{"compound": "Nb5VTe4", "space_group": "P4/mmm", "method": "r²SCAN+rVV10", "E_form [eV atom⁻¹]": -0.38}
{"compound": "Cs2NiP2", "space_group": "Cmcm", "method": "DFT (r2SCAN)", "average volume per atom [Å³/atom]": 30.1}
{"compound": "KNaSbF7", "space_group": "P3", "method": "r²SCAN+rVV10", "average volume per atom [Å³/atom]": 17.6}
{"compound": "Sn2SbAs", "space_group": "R-3m", "method": "linear response in r²SCAN", "λe-ph": 0.57}
{"compound": "tetragonal AgCd5Na2", "space_group": "I4/mmm, #139", "method": "anisotropic Eliashberg theory in PBEsol", "Tc obtained by solving the anisotropic Eliashberg equations [K]": 0.5}
{"compound": "orthorhombic H3K2Pd", "space_group": "Immm, #71", "method": "DFT (r2SCAN)", "ΔE vs. competing phases [meV/atom]": 45, "D(EF) [per eV per atom]": 0.14}
{"compound": "fluorite ceria", "method": "hybrid DFT (HSE06)", "calculated minimum direct energy gap [eV]": 3.71, "experimental value": "smallest direct gap 3.37 eV (fluorite, powder, diffuse reflectance)"}
{"compound": "tetragonal BiLi2Sn", "space_group": "P4/mmm, #123", "system": "wavelength: 633, thickness: 10", "method": "DFT (PBEsol)", "b*": 10, "chroma": 12, "solar absorptance of a flat surface [%]": 18, "visible light transmittance of a film 10 nm thick [%]": 54, "polarization-dependent reflectance difference (633 nm) [points]": 27}